Calculated properties

According to rVV10, GeSbTe3 (R3m) (remark: without LO-TO splitting) has a maximum zone-center phonon frequency (no LO-TO splitting) of 171 cm^-1.
According to GGA-PBEsol, CaIn₂S₃O (Cm) (remark: without LO-TO splitting) has a maximum zone-center phonon frequency (no LO-TO splitting) of 457 cm^-1.
At the r²SCAN level, BaKAuF6 (C2) (remark: without LO-TO splitting) shows a maximum zone-center phonon frequency (no LO-TO splitting) of 626 cm^-1.
According to r²SCAN, PbSi₄C₅ (I-4) (remark: without LO-TO splitting) has a maximum zone-center phonon frequency (no LO-TO splitting) of 818 cm^-1.
At the r²SCAN+D3(BJ) level, ZrTe₂ (R-3m) (remark: without LO-TO splitting) shows a maximum zone-center phonon frequency (no LO-TO splitting) of 215 cm^-1.
At the Stillinger-Weber (force field) level, Hg3SeTe2 (I-4m2) (-0.75% uniaxial strain along [100]) (remark: without LO-TO splitting) shows a maximum zone-center phonon frequency (no LO-TO splitting) of 203 cm^-1.
At the PET-OMAD-S (machine-learned potential) level, AlPtCu₄ (F-43m) (remark: without LO-TO splitting) shows a maximum zone-center phonon frequency (no LO-TO splitting) of 393 cm^-1.
According to HSE, Na₂Ga₂S₃Se (C2) (remark: without LO-TO splitting) has a maximum zone-center phonon frequency (no LO-TO splitting) of 371 cm^-1.
According to MACE-MPA-0 (machine-learned potential), Ge₅SSe₃Te (R3m) (pressure: 1.5 GPa) (remark: doubtful: this method may have relaxed the cell to another structure than the given one; without LO-TO splitting) has a maximum zone-center phonon frequency (no LO-TO splitting) of 204 cm^-1.
At the r²SCAN level, Rb₃NaAuICl₂ (Pm) (+2.25% [100]/[010] shear strain) (remark: without LO-TO splitting) shows a maximum zone-center phonon frequency (no LO-TO splitting) of 151 cm^-1.
According to HSE, Na3TaSe3S (Cm) (remark: without LO-TO splitting) has a maximum zone-center phonon frequency (no LO-TO splitting) of 415 cm^-1.
According to GGA-PBEsol, Cs3Rb5S4 (Pm) (remark: without LO-TO splitting) has a maximum zone-center phonon frequency (no LO-TO splitting) of 185 cm^-1.
At the optB88-vdW level, Ba₂CuS₃ (Immm) (remark: without LO-TO splitting) shows a maximum zone-center phonon frequency (no LO-TO splitting) of 284 cm^-1.
According to GGA-PBEsol, Al₅N₂Sb₃ (Imm2) (remark: without LO-TO splitting) has a maximum zone-center phonon frequency (no LO-TO splitting) of 654 cm^-1.
At the SevenNet-l3i5 (machine-learned potential) level, TaWRu₄Pt₂ (I4/mmm) (remark: without LO-TO splitting) shows a maximum zone-center phonon frequency (no LO-TO splitting) of 210 cm^-1.
At the GGA-PBEsol level, MnOsAl (P4/nmm) (remark: without LO-TO splitting) shows a maximum zone-center phonon frequency (no LO-TO splitting) of 384 cm^-1.
At the MACE-MPA-0 (machine-learned potential) level, Ni₂GaGe (P6₃/mmc) (remark: without LO-TO splitting) shows a maximum zone-center phonon frequency (no LO-TO splitting) of 236 cm^-1.
At the GGA-PBEsol level, Al₃NP₂ (Imm2) (remark: without LO-TO splitting) shows a maximum zone-center phonon frequency (no LO-TO splitting) of 655 cm^-1.
At the HSE level, Cu₂ZnSiS₂Te₂ (C2) (remark: without LO-TO splitting) shows a maximum zone-center phonon frequency (no LO-TO splitting) of 480 cm^-1.
At the r²SCAN level, MgHfN₂ (R-3m) (pressure: 5 GPa) (remark: without LO-TO splitting) shows a maximum zone-center phonon frequency (no LO-TO splitting) of 684 cm^-1.
At the LDA level, α-AgGaO2 (R-3m) (remark: without LO-TO splitting) shows a maximum zone-center phonon frequency (no LO-TO splitting) of 679 cm^-1. In experiments on it, the highest zone-centre phonon is 674 cm⁻¹ (3-layer polytype, powder, Raman).
At the r²SCAN level, CsClF₆ (R-3) (+0.8% equibiaxial strain in (0001)) (remark: without LO-TO splitting) shows a maximum zone-center phonon frequency (no LO-TO splitting) of 579 cm^-1.
According to r²SCAN, Y₂PdAg (Fm-3m) (remark: without LO-TO splitting) has a maximum zone-center phonon frequency (no LO-TO splitting) of 164 cm^-1.
According to MACE-MPA-0 (machine-learned potential), CaLa₂SnO₆ (R3) (remark: without LO-TO splitting) has a maximum zone-center phonon frequency (no LO-TO splitting) of 566 cm^-1.
According to PET-OMat-S (machine-learned potential), Ga5N3Sb2 (R3m) (remark: without LO-TO splitting) has a maximum zone-center phonon frequency (no LO-TO splitting) of 647 cm^-1.
At the r²SCAN level, TiAl3-type TaPt₃ (using the VPt₃ cell parameters) (remark: without LO-TO splitting) shows a maximum zone-center phonon frequency (no LO-TO splitting) of 193 cm^-1.
At the MACE-MPA-0 (machine-learned potential) level, Cs₂OsZnC₆N₆ (Fm-3m) (remark: without LO-TO splitting) shows a maximum zone-center phonon frequency (no LO-TO splitting) of 2148 cm^-1.
At the GGA-PBEsol level, SnO2 (C2/m) (remark: without LO-TO splitting) shows a maximum zone-center phonon frequency (no LO-TO splitting) of 724 cm^-1. As measured, SnO2 (rutile (cassiterite), P42/mnm) has a highest zone-centre phonon of 773 cm⁻¹ (Raman).
At the optPBE-vdW level, Nb2Pd (I4/mcm) (remark: without LO-TO splitting) shows a maximum zone-center phonon frequency (no LO-TO splitting) of 292 cm^-1.
According to LDA, Zn₃SnO (Pm-3m) (remark: without LO-TO splitting) has a maximum zone-center phonon frequency (no LO-TO splitting) of 271 cm^-1.
At the r²SCAN level, LaTlSe₂ (R-3m) (remark: without LO-TO splitting) shows a maximum zone-center phonon frequency (no LO-TO splitting) of 153 cm^-1.
At the GGA-PBEsol level, LuNi₂Si₂ (I4/mmm) (uniaxial ε_[100] = +2%, ε⊥ = 0) (remark: without LO-TO splitting) shows a maximum zone-center phonon frequency (no LO-TO splitting) of 424 cm^-1.